Q: What does GGA-PBEsol give for MgTi2W (P4/mmm)?
A: The bulk modulus is 99 GPa.

Task: estimate the r²SCAN result for NaLi2LaP2 (#164).
Answer: formation energy -1.11 eV/atom

Q: What does GGA-PBEsol give for PtAgCuAl (P42/mmc)?
A: The elastic constant C33 is 190.5 GPa, the elastic constant C44 is 86.53 GPa, the Poisson's ratio (Hill average) is 0.379, the longitudinal speed of sound in a polycrystal is 4.482 km/s, the transverse speed of sound in a polycrystal is 1.981 km/s and the elastic Debye temperature is 275.1 K.

Q: What does r²SCAN give for Pd3CuAu2In6 (#148)?
A: The lattice constant a is 7.295 Å, the lattice constant c is 16.21 Å, the density is 9.773 g/cm³ and the mean distance to the nearest neighbour is 2.686 Å.

Task: estimate the r²SCAN result for TaAl2W3 (#123).
Answer: density 13.83 g/cm³, mean distance to the nearest neighbour 2.734 Å, lattice constant a 3.325 Å, lattice constant c 8.542 Å and mean distance from the Al site to its 8 nearest neighbours 2.721 Å

Q: What does r²SCAN give for Hf2Pd3Ag (#99)?
A: The formation energy is -0.67 eV/atom.

Task: estimate the GGA-PBEsol result for SrZnGaGe2 (I-4m2).
Answer: density of states within about 0.2 eV of the Fermi level 0.299 states/eV per atom, shear modulus (Hill average) 13.58 GPa, Young's modulus (Hill average) 37.79 GPa, elastic constant C11 66.03 GPa, elastic constant C12 61.02 GPa and elastic constant C13 49.49 GPa

Q: What does LDA+U give for CsAuZnTe2 (Cmme)?
A: The volume is 31.6 Å³/atom.

Task: estimate the GGA-PBEsol result for ordered HgSe0.5Te0.5 (#160) (+4.5% equibiaxial strain in (11-20)).
Answer: energy relative to the unstrained cell 27.29 meV/atom and mean in-plane stress, positive in tension 3.049 GPa

Task: estimate the r²SCAN result for Zr3Sc3Ru2Pd4 (I4/mmm).
Answer: lattice constant a 4.605 Å, lattice constant c 20.10 Å, density 8.075 g/cm³, mean distance to the nearest neighbour 2.829 Å, shortest distance from Sc to its first shell of neighbours 2.816 Å and longest distance from Sc to its first shell of neighbours 3.405 Å

Q: What does r²SCAN give for Sc2AsSe (#123)?
A: The lattice constant a is 3.864 Å, the lattice constant c is 5.458 Å, the density is 4.967 g/cm³ and the mean distance to the nearest neighbour is 2.729 Å.

Q: What does GGA-PBEsol give for GaBiS4 (Cmmm)?
A: The lowest optical phonon at the zone centre (negative if imaginary) is -95.40 cm⁻¹.

Q: What does GGA-PBEsol give for K4GaI5 (#79)?
A: The static dielectric constant is 9.2.

Task: estimate the r²SCAN result for KAg2SbSe4 (#121) (-0.5% equibiaxial strain in (100)).
Answer: energy relative to the unstrained cell 0.073 meV/atom and mean in-plane stress, positive in tension -0.106 GPa

Q: What does PET-MAD-S 1.6 (machine-learned potential) give for ordered HfZn0.5Cd0.5 (#123) (remark: doubtful: it relaxed to a cell whose proportions differ from the given one's by over 8%)?
A: The shear modulus (Hill average) is 53.97 GPa, the Young's modulus (Hill average) is 137.7 GPa, the elastic constant C11 is 164.2 GPa, the elastic constant C12 is 72.68 GPa, the elastic constant C13 is 73.35 GPa and the elastic constant C33 is 153.0 GPa.

Task: estimate the r²SCAN result for VFe3Se4 (#215) (remark: doubtful).
Answer: shear modulus (Hill average) 17.08 GPa, Young's modulus (Hill average) 43.73 GPa, elastic constant C11 62.81 GPa, elastic constant C12 18.24 GPa, elastic constant C44 14.29 GPa and largest spin moment on one atom 3.262 μB

Q: What does HISS give for Co8B3C (#89) (remark: doubtful: the cell isn't fully relaxed)?
A: The net magnetic moment is 1.07 μB/atom.

Task: estimate the PET-OMat-S (machine-learned potential) result for BaCaZn2Ge2 (P-3m1).
Answer: volume 24.9 Å³/atom

Task: estimate the DD-r²SCANH+SOC result for MgCd2WO6 (R3) (+1.5% shear strain between [0001] and [11-20]).
Answer: calculated smallest direct gap 4.769 eV

Task: estimate the HSEsol result for Sr4GeSe5 (#79).
Answer: calculated band gap 2.88 eV

Q: What does SevenNet-l3i5 (machine-learned potential) give for Ni3B (trinickel boride) (#167)?
A: The elastic constant C44 is 65.73 GPa, the Poisson's ratio (Hill average) is 0.368, the longitudinal speed of sound in a polycrystal is 5.813 km/s, the transverse speed of sound in a polycrystal is 2.660 km/s and the elastic Debye temperature is 416.8 K.

Task: estimate the MACE-MPA-0 (machine-learned potential) result for AgFeS2 (silver iron sulfide) (#82).
Answer: volume 19.5 Å³/atom
In the lab, AgFeS2 (I-42d) shows a volume of 20.62 Å³/atom (diffraction).

Task: estimate the GGA-PBEsol result for ZnRu2B2 (#127) (same cell size and shape as MgRu2B2).
Answer: calculated band gap 0.00 eV

Q: What does r²SCAN+rVV10 give for SrCaCuGa (#160)?
A: The formation energy is -0.27 eV/atom.